According to PET-OMAD-S (machine-learned potential), monoclinic RbHgSbSe3 in #14 has an energy of formation of -0.5 eV/atom.
At the PBEsol+D3 level, orthorhombic LaZn4 in #63 (remark: doubtful: it includes the strain energy of another functional's geometry) shows an energy of formation of -0.3 eV/atom. In experiments on it, the formation enthalpy is -162 kJ/mol, or -0.3358 eV/atom (powder, 298 K, solution calorimetry in liquid tin).